Computed values

According to hybrid DFT (HSE06), BaSrBiTaO6 (space group Pc, no. 7) has a theoretical band gap of 3.85 eV.
At the hybrid DFT (HSE06) level, Tl2ZrSnS4 (space group C2/c, no. 15) shows a theoretical band gap of 1.34 eV.
According to hybrid DFT (HSE06), α-CuAlCl4 has a theoretical band gap of 4.47 eV. In the lab, CuAlCl4 (P-42c) shows an optical gap of 4.3 eV (powder, diffuse reflectance edge).
At the hybrid DFT (HSE06) level, K2ZnSnAs2 (space group P3m1, no. 156) shows a theoretical band gap of 1.01 eV.